Calculated properties

[GGA-PBEsol] ordered Sn₀.₂₅Ge₀.₂₅Si₀.₅O₂ (Immm), Al replacing Si, 25% Al substitution: lattice constant a = 5.799 angstrom, cell length b = 6.208 angstrom, c-axis length = 6.317 angstrom, average distance from the dopant site to its 6 nearest neighbors = 1.900 angstrom, ΔV/V (per-atom volumes) = 1.811 %
[r2SCAN meta-GGA] Al4As3P (P-43m), neutral P vacancy, 32-atom cell: cell spin magnetic moment = 0.999 μB, maximum local spin moment = 0.049 μB
[r2SCAN meta-GGA] ordered Hf₀.₂Ti₀.₂Zr₀.₆N (Imm2) (remark: doubtful: it includes the strain energy of another functional's geometry): enthalpy of formation = -1.96 eV per atom
[GGA-PBE] TiSe₂O₆ (P2₁/c): lattice constant a = 4.894 angstrom, cell length b = 8.473 angstrom, c-axis length = 7.119 angstrom [measured: a = 4.741, b = 8.255, c = 6.755 Å (crystal structure determination, on the paper's own axes)]
[GGA-PBEsol] Si₃CGe₂ (Imm2): theoretical E_gap = 0.00 eV
[EAM (force field)] AlCu (C2/m), (100) surface, 8.6 Å film: surface energy = 1.22 J/m2
[HSE06@PBE] AlKF₄(100) surface (I4̄m2), film thickness 14.6 Å: EA = 2.43 eV
[GGA-PBE] Sc2TaNbO8 (P2): enthalpy of formation = -3.16 eV per atom